DFT results

formula	space group	system	theory	remark	result	experimental value
HfTa2NbC4	#160	(11-20) surface plane, d_slab = 6.3 Å	DFT-LDA	-	DOS within ~0.2 eV of EF 0.428 states/eV per atom	-
Y2HfN3	#139	neutral Va_Hf defect, 30-atom supercell	r2SCAN meta-GGA	-	average outward breathing displacement of the defect's nearest neighbours 0.266 angstrom; largest displacement magnitude among host-lattice atoms 0.311 angstrom	-
Au3Ag8	-	(100) film, about 9 Å thick ({510} on the underlying cubic axes), with Cu for the outermost Ag	DFT-LDA	-	theoretical electronic band gap 0.0 eV	-
NbRhPtPd	#119	neutral Nb_Pd defect, 32-atom supercell	HSE06 hybrid DFT	-	DOS within ~0.4 eV of EF 0.420 states/eV per atom	-
Mn5Fe2	#15	(110) surface plane, d_slab = 7.9 Å	PET-OMat-S (machine-learned potential)	-	surface energy γ 2.9 J m⁻²	-
Mn2CoSn	F-43m	(110) surface, 4.2 Å film	r2SCAN meta-GGA	-	work function φ 4.3 eV	-
SrAgBi	F-43m	(110) surface, 5.0 Å film	GGA-PBEsol	-	surface energy γ 0.6 J m⁻²	-
Fe4Ni5	I4/mmm	(100) surface, 15.0 Å film	HISS	-	theoretical electronic band gap 0.0 eV	-
Y2Co3Ge	#194	neutral Va_Y defect, 36-site supercell, all Δμ = 0 relative to the elemental phases	r2SCAN meta-GGA	doubtful: the cells may be in different spin or electronic states, so their differences needn't come from the stated change	E_form -1.8 eV	-
CoAg	#164	-	HSE06 hybrid DFT	-	DOS within ~0.4 eV of EF 0.282 states/eV per atom; spin polarization P close to the Fermi level -20.06 %; maximum spin magnetic moment on a single atom 2.314 μB	-
La2Pd3IrSn4	#21	Zn_Pd defect (4-fold site), 1-in-9 replacement	optB88-vdW	-	DOS within ~0.4 eV of EF 0.577 states/eV per atom	-
chalcopyrite CdSnAs2	I-42d	Fe substituting for Cd, 1 in 8	GGA-PBEsol	-	substitution energy E_sub 1.3 eV	-
MgV2O4	I41/amd	Al substituting for Mg, 1 in 4	r2SCAN meta-GGA	not the ground state	a 5.935 angstrom; unit-cell parameter c 8.333 angstrom; average distance from the impurity site to the 4 nearest atoms 1.794 angstrom; volumetric strain based on volume per atom -0.642 %	-
Sc4P3S	#65	-	vdW-DF3-opt2	-	volume per atom 18 Å3/atom	-
AlBr4	#2	neutral H_i defect, 30-site supercell, all Δμ = 0 relative to the elemental phases	r2SCAN+D3(BJ)	-	E_form 2.2 eV	-
NbMo4Cr	#123	(101) surface plane, d_slab = 11.8 Å	r2SCAN meta-GGA	-	work function φ 3.8 eV	-
ScWCr4	#216	Mo_W defect, 25% Mo-doped	AM05	-	DOS within ~0.4 eV of EF 0.791 states/eV per atom	-
Ti2Cr2C3	#12	-	r2SCAN meta-GGA	-	a 10.12 angstrom; unit-cell parameter b 2.970 angstrom; unit-cell parameter c 5.085 angstrom; density 5.384 g/cm3; mean nearest-neighbor separation 1.986 angstrom; lattice parameter β (conventional cell) 108.0 degrees	-
InSnSb	#186	(11-20) surface plane, d_slab = 4.2 Å	DFT-LDA	doubtful: it includes the strain energy of another functional's geometry	surface energy γ 0.5 J m⁻²	-
beta-molybdenum digermanide	-	Er_Mo defect, 1-in-9 replacement	r2SCAN meta-GGA	-	spin polarization P close to the Fermi level -17.48 %; M_tot per cell 3.208 μB; maximum spin magnetic moment on a single atom 3.041 μB	-
SrZn2P2	#164	(11-20) surface plane, d_slab = 6.1 Å	GGA-PBEsol	-	ionization potential 3.9 eV	SrZn2P2 (P-3m1): ionisation energy 5 eV (powder, photoelectron yield spectroscopy)
Sc8C3N	#166	neutral Va_Sc defect (next to 2 C and 1 N), 24-site supercell, all Δμ = 0 relative to the elemental phases	HSE06 hybrid DFT	doubtful: it includes the strain energy of another functional's geometry	E_form 4.1 eV	-
SnGe11	Pm	neutral Ge vacancy (site 9 of 11), 24-atom cell	HSE06 hybrid DFT	-	DOS within ~0.4 eV of EF 0.132 states/eV per atom	-
MoSTe	#44	atomically thin sheet, number of layers: 2	TASK	-	CBM depth below vacuum 3.8 eV	-
ordered Sc0.75Al0.25N	#10	neutral Va_N defect (site 5 of 6), 32-atom supercell	r2SCAN meta-GGA	-	average outward breathing displacement of the defect's nearest neighbours 0.059 angstrom; largest displacement magnitude among host-lattice atoms 0.069 angstrom	-
Ru2Si	Pnma	-	BEEF-vdW	-	DOS within ~0.4 eV of EF 0.805 states/eV per atom	-
Na3LiPtO4	#8	-	r2SCAN meta-GGA	-	energy of mixing ΔE_mix (reference states: Li4PtO4 and Na4PtO4, both in space group I4/m) 23.76 meV per atom	-
Mn2Fe5Al	#139	(100) surface plane, d_slab = 3.9 Å	HISS	-	theoretical electronic band gap 0.0 eV	-
La2WMoC3	Cm	(010) surface, 6.8 Å film	GGA-PBEsol	-	work function φ 2.9 eV	-
YNiGa	#62	-	GGA-PBEsol	-	volume per atom 17 Å3/atom	-
ScRu4Sn6	#121	(001) surface plane, d_slab = 4.9 Å	r2SCAN meta-GGA	-	surface energy γ 1.5 J m⁻²	-
HfRhCuZn	#216	(110) surface plane, d_slab = 6.6 Å	GGA-PBEsol	-	DOS within ~0.2 eV of EF 0.659 states/eV per atom	-